Simulation summary

With r2SCAN, we obtain for WV$_{2}$O$_{6}$ (space group C2, No. 5) (remark: not the ground state) a density of states within about 0.2 eV of the Fermi energy of 0.167 states/eV per atom, a spin polarisation near the Fermi level of 93.29 % and a maximum spin magnetic moment on a single atom of 1.630 μ_B. In experiments on WV2O6 (P42/mnm), the ordered moment is 0.9 μB (for V, neutron powder diffraction). With r2SCAN, we obtain for Sn$_{4}$HgSe$_{5}$ (space group I4/mmm, No. 139) (lattice fixed to that of Pb$_{4}$HgSe$_{5}$) a density of states within about 0.2 eV of the Fermi energy of 0.250 states/eV per atom. Calculations on HfNb$_{3}$C$_{2}$P$_{2}$ (space group P3m1, No. 156) (lattice fixed to that of TiNb$_{3}$C$_{2}$P$_{2}$) with r²SCAN+rVV10+SOC yield a density of states within about 0.2 eV of the Fermi energy of 0.232 states/eV per atom. With TPSS, we obtain for Ca$_{3}$Y (space group Cmmm, No. 65) a density of states within about 0.2 eV of the Fermi energy of 1.878 states/eV per atom and a Fermi-surface average of v$_{F}$ of 1.586 10⁵ m/s. Calculations on 1T-PdS2 (space group P-3m1) with vdW-DF-cx yield a density of states within about 0.2 eV of the Fermi energy of 0.358 states/eV per atom, a Fermi-surface average of v$_{F}$ of 4.899 10⁵ m/s, a G$_{VRH}$ of 40.82 GPa, a VRH-averaged elastic modulus E of 104.0 GPa, an elastic tensor component C$_{11}$ of 177.4 GPa and an elastic tensor component C$_{12}$ of 66.42 GPa. Calculations on Fe$_{3}$In$_{2}$ (space group R$\bar{3}$m, No. 166) with r2SCAN yield a density of states within about 0.2 eV of the Fermi energy of 0.782 states/eV per atom, a spin polarisation near the Fermi level of -56.16 % and a maximum spin magnetic moment on a single atom of 2.502 μ_B. Calculations on Y$_{2}$Pd$_{3}$ZnSi$_{4}$ (space group P$\bar{4}$m2, No. 115) (+1% isotropic strain within the (001) plane) with PBEsol yield a density of states within about 0.2 eV of the Fermi energy of 0.293 states/eV per atom, an E(ε) − E(0) of 1.296 meV per atom and a mean in-plane stress (negative in compression) of 1.262 GPa. With PBEsol, we obtain for NbAu$_{6}$Ag (space group C2/m, No. 12) (-2.4% [001] uniaxial strain) a density of states within about 0.2 eV of the Fermi energy of 0.457 states/eV per atom, an E(ε) − E(0) of 2.133 meV per atom and a uniaxial stress (tension positive) of -1.669 GPa. Calculations on TaCr$_{8}$ (space group I4/mmm, No. 139) with BLYP yield a density of states within about 0.2 eV of the Fermi energy of 0.623 states/eV per atom. Calculations on KLaFeCl6 (space group P312) (on the lattice of KYFeCl6) with r2SCAN (remark: doubtful: the cells may be in different spin or electronic states, so their differences needn't come from the stated change) yield a density of states within about 0.2 eV of the Fermi energy of 0.619 states/eV per atom and a spin polarisation near the Fermi level of -100 %. Calculations on BaLuCuAlO$_{5}$ (space group P4mm, No. 99) (lattice fixed to that of BaLuCuFeO$_{5}$) with PBEsol yield a density of states within about 0.2 eV of the Fermi energy of 0.093 states/eV per atom. Calculations on ordered InP$_{0.4}$Sb$_{0.6}$ (space group Immm, No. 71) (under +3.38% shear between [100] and [001]) with optB88-vdW yield a density of states within about 0.2 eV of the Fermi energy of 0.554 states/eV per atom. With PBEsol, we obtain for VFe$_{2}$Pt$_{2}$ (space group C2/m, No. 12) (-1% [010] uniaxial strain) (remark: doubtful) a density of states within about 0.2 eV of the Fermi energy of 1.018 states/eV per atom, a spin polarisation near the Fermi level of -29.22 %, a maximum spin magnetic moment on a single atom of 2.523 μ_B, an E(ε) − E(0) of 0.530 meV per atom and a uniaxial stress (tension positive) of -1.332 GPa. With PBEsol, we obtain for Al$_{4}$N$_{2}$AsSb (space group P3m1, No. 156) (at 10 gigapascals) a density of states within about 0.2 eV of the Fermi energy of 0.254 states/eV per atom. Calculations on tetragonal perovskite SRO (space group I4/mcm, No. 140) (at 3 gigapascals) with LDA yield a density of states within about 0.2 eV of the Fermi energy of 0.737 states/eV per atom, a spin polarisation near the Fermi level of -10.62 % and a maximum spin magnetic moment on a single atom of 0.826 μ_B. When SrRuO3 (perovskite, Pnma) at ambient pressure is measured, the ordered moment is 1.4 μB (for Ru, neutron diffraction). Calculations on CoGaAl$_{2}$ (space group Cmcm, No. 63) with AM05 yield a density of states within about 0.2 eV of the Fermi energy of 0.385 states/eV per atom.